Computed values

formula & space group & case & experiment & method & volume [A^3/atom] \\
\hline
TiRbPO$_{5}$ & Pna2$_{1}$ & at a pressure of 10 GPa & TiRbPO5 (Pna21) at ambient pressure: volume 13.91 Å³/atom (293 K, diffraction) & PET-MAD-S 1.6+D3(BJ) (machine-learned potential) & 12.5 \\
AlB2-type WB2 & P6/mmm & - & volume 8.03 Å³/atom (diffraction) & PBEsol & 8.7 \\
SnZrPtSe$_{6}$ & P312 & - & - & rev-vdW-DF2 & 25.4 \\
ZnMgCa$_{2}$N & P4/mmm & - & - & LDA & 19.2 \\